BiNbTe₄ (space group P-6m2, No. 187) was studied in PET-OMAD-S (machine-learned potential) (remark: doubtful: it includes the strain energy of another functional's geometry), where its formation energy equals -0.2 eV per atom.
Within PBE, TeSe2 (space group P43212) is found to have a volume of 32 Å³ per atom.
Measurements on InSb (F-43m) find a volume of 33.98 Å³/atom (diffraction). wurtzite indium monoantimonide was studied in r2SCAN, where its volume equals 35 Å³ per atom.
Within PET-OMat-S (machine-learned potential), InGaPSb (space group P3m1, No. 156) (remark: without LO-TO splitting) is found to have a highest zone-center phonon of 292 cm⁻¹.
GeSi₁₁ (space group C2, No. 5) was studied in RPBE (remark: doubtful: it includes the strain energy of another functional's geometry), where its formation energy equals 0.0 eV per atom.
Within WC, bismuth orthoniobate (space group Cmmm, No. 65) (remark: doubtful: it includes the strain energy of another functional's geometry) is found to have a formation energy of -2.0 eV per atom.
Experiment gives ZnSe (F-43m) a band gap of 2.67 eV (300 K, direct). Within LDA, zinc-blende ZnSe is found to have a calculated smallest direct gap of 1.259 eV.
Within EAM (force field), Fe₂CoPt₅Ni₂ (space group P4mm, No. 99) is found to have a volume of 13 Å³ per atom.
Within PBEsol, ordered Sn₀.₅Ge₀.₅ (space group F-43m, No. 216) ((001) plane strained biaxially by +1.5%) is found to have a density of 5.487 g/cm³, a mean distance to the nearest neighbour of 2.660 Å, a shortest distance from Sn to its first shell of neighbours of 2.660 Å, a longest distance from Sn to its first shell of neighbours of 2.660 Å and a strain normal to the (001) plane of -1.396 %.
Within PBE, Sn3Ge3N8 (space group R-3m) is found to have an elastic Debye temperature of 609.0 K.
Within PBE, In2GaAlN4 (space group Pm) (+3.6% shear strain between [001] and [010]) is found to have a mean distance to the nearest neighbour of 1.988 Å, a shortest distance from N to its first shell of neighbours of 1.900 Å and a longest distance from N to its first shell of neighbours of 2.206 Å.
Cs4SnS4 (space group P-43m) was studied in PET-OMat-S (machine-learned potential), where its longitudinal speed of sound in a polycrystal equals 2.142 km/s, its transverse speed of sound in a polycrystal equals 1.076 km/s and its elastic Debye temperature equals 104.8 K.
Within CHGNet 0.3.0 (machine-learned potential), HfV₃O₈ (space group C2/m, No. 12) is found to have a bulk modulus of 215 GPa.
In experiments on NaInO2 (rhombohedral delafossite, R-3m), the band gap is 3.9 eV (powder, diffuse reflectance spectroscopy). sodium indate (space group R-3m, No. 166) was studied in PBE+D4, where its calculated band gap equals 0.8 eV.
Within PBE, HfTa₃NbC₅ (space group Imm2, No. 44) ((001) plane strained biaxially by -0.75%) is found to have a longest distance from Nb to its first shell of neighbours of 2.248 Å and a strain normal to the (001) plane of 0.431 %.
Within PBE+D3(BJ), Nb2S3Se (space group P-6m2) (P-6m2 order with 20% unlike pairs) is found to have a volume of 19 Å³ per atom.
RbLaZr₂O₆ (space group Amm2, No. 38) ((001) plane strained biaxially by +0.8%) was studied in PET-MAD-S 1.6 (machine-learned potential), where its volume equals 15 Å³ per atom.
ordered Hf₀.₇₅Zr₀.₂₅N (space group P-1, No. 2) (C2/m-type order, 42% pairs of dissimilar atoms) was studied in LAK, where its density of states within about 0.4 eV of the Fermi level equals 0.275 states/eV per atom.
ReGe₂ (space group I4/mmm, No. 139) was studied in PBEsol, where its density of states within about 0.2 eV of the Fermi level equals 0.516 states/eV per atom, its mean Fermi velocity equals 5.868 10⁵ m/s, its shear modulus (Hill average) equals 96.23 GPa, its Young's modulus (Hill average) equals 246.7 GPa, its energy relative to the C2/m structure equals 183.9 meV/atom and its Poisson's ratio (Hill average) equals 0.282.
Within optB86b-vdW, SbVSe₄ (space group P6₃/mmc, No. 194) is found to have a calculated band gap of 0.0 eV.
Cu₂PBr (space group P-6m2, No. 187) was studied in optB88-vdW, where its formation energy equals 0.1 eV per atom.
Within rSCAN, Tl₄PbTe₃ (space group I4/mcm, No. 140) (remark: doubtful: it includes the strain energy of another functional's geometry) is found to have a formation energy of -0.4 eV per atom.
Within SevenNet-l3i5 (machine-learned potential), Al4P2AsSb (space group Pmm2) (+2% uniaxial strain along [010], other dimensions held) is found to have a lowest optical phonon at the zone centre (negative if imaginary) of 78.30 cm⁻¹.
Within PBE, Ta₄OsFe₂Ir (space group R-3m, No. 166) (-3.6% [0001] uniaxial strain) is found to have a magnetic moment of 0.5 μB per atom.